Crystal; Space group; System; experimental value; Functional; Cell volume per atom [Å3/atom]
La3Sb2S; P-3m1; -; -; MACE-MPA-0 (machine-learned potential); 31.7
ZrSnS₃Te; P3m1, #156; -; -; vdW-DF2; 28.0
AgMg₂BO₄; I4̄2m, #121; -; -; PET-OMat-S (machine-learned potential); 10.8
ordered PtS₀.₆SeTe₀.₄; P3m1, #156; at a pressure of 8 GPa; -; optB86b-vdW; 18.6
TlCoCl₃; P6₃/mmc, #194; -; -; PBEsol; 22.6
MgYAlPb2; P3m1; -; -; HSE06; 27.2
Sr2Rh3Sn; R-3m; -; -; r2SCAN; 20.6
MoN; Pm-3m; -; MoN (P63mc): volume 10.01 Å³/atom (diffraction); SCAN; 11.4
ordered ScAl₀.₅Ga₀.₅WO₆; P3̄, #147; -; -; PET-OMAD-S (machine-learned potential); 10.6
Be2Zn3CdSe2Te4; C2; +1% uniaxial strain along [100]; -; r2SCAN; 25.6
triclinic CaGe₂O₅; -; +1% isotropic strain within the (100) plane; unstrained CaGe2O5 (P-1): volume 11.35 Å³/atom (diffraction); rigid-ion Morse (force field); 12.0
Cu3N; Pm-3m; -; volume 13.87 Å³/atom (diffraction); HSE06; 13.9